formula, space group, system, theory, remark, result, measured
ordered AlP0.25As0.75, Pmm2, +3% isotropic strain within the (001) plane, r2SCAN+D3(BJ), -, "hole mass (harmonic mean over directions) 0.283 m_e; energy relative to the unstrained cell 14.43 meV/atom; mean in-plane stress, positive in tension 3.415 GPa", -
Br4Cr4OS3, Pmm2, -, HSE06, -, net magnetic moment 1.00 μB per atom, -
CdMnTe2, Cm, -, SevenNet-l3i5 (machine-learned potential), -, volume 34.1 Å³ per atom, -
CuLaO4Y, Aem2, -, MACE-MPA-0 (machine-learned potential), without LO-TO splitting, highest zone-center phonon frequency 613 cm⁻¹, -
K4BeP2, R-3m, -, PBE, -, calculated band gap 1.13 eV, -
Ga3InS3Se, P3m1, -0.8% isotropic strain within the (0001) plane, r2SCAN+D3(BJ), -, calculated band gap 1.76 eV, -
titanium disulfide, -, "atomically thin sheet, at the lattice parameters of SnS2", PBE, -, ionization potential 6.43 eV, -
ordered SnS0.5Se1.5, Pm, "+2.4% strain along [001], no Poisson relaxation", PET-OMAD-S+D3(BJ) (machine-learned potential), -, "energy relative to the unstrained cell 4.478 meV/atom; uniaxial stress, positive in tension 2.544 GPa", -
AlB5N5P, P3m1, -, r2SCAN+D3(BJ), -, formation energy -0.56 eV per atom, -
Si8Ti3V, C222, -, PBEsol, -, volume 13.4 Å³ per atom, -
silicon carbide, P-6m2, -, PBE, -, formation energy 1.03 eV per atom, "SiC (phase not stated): formation enthalpy -65.3 kJ/mol (298 K, marked uncertain)"
nichromite (nickel chromite), -, "(001) biaxial strain, ε∥ = +4.5%, ε⊥ = 0", r²SCAN, -, "density of states within about 0.4 eV of the Fermi level 0.370 states/eV per atom; spin polarisation near the Fermi level 100 %; largest spin moment on one atom 2.887 μB; energy relative to the unstrained cell 37.87 meV/atom; mean in-plane stress, positive in tension 15.54 GPa", "unstrained NiCr2O4 (Fddd): ordered moment 1.83 μB (for Ni, 2 K, neutron powder diffraction)"